We ran HSE06 hybrid DFT on lanthanum metaborate (LaB3O6) (C2, #5) and found that its volume per atom is 11.3 Å^3/atom. In the lab, LaB3O6 (C2/c) shows a volume of 10.60 Å³/atom (diffraction). We ran r²SCAN+rVV10 on bromine monofluoride (BrF) (P2_1, #4) and found that its volume per atom is 20.1 Å^3/atom.